Calculated properties

Measurements on YN (Fm-3m) find a volume of 14.50 Å³/atom (diffraction).
Q: What does SCAN give for B1 yttrium mononitride?
A: The V/N is 14.6 Å^3/atom.

Q: What does RPBE give for orthorhombic lanthanum indate?
A: The formation enthalpy is -2.32 eV/atom.

Q: What does GGA-PBEsol give for Ba6Al4(B6O13)(B6O14)(BO3)2 in P-1?
A: The lattice parameter a is 7.023 angstrom, the b lattice parameter is 13.878 angstrom, the c-axis lattice parameter is 14.675 angstrom, the α is 86.44 deg, the interaxial angle β is 89.20 deg and the angle between the a and b axes is 83.67 deg.

Q: What does RPBE give for Al2SiO4(OH)2 in No. 62?
A: The formation enthalpy is -2.19 eV/atom.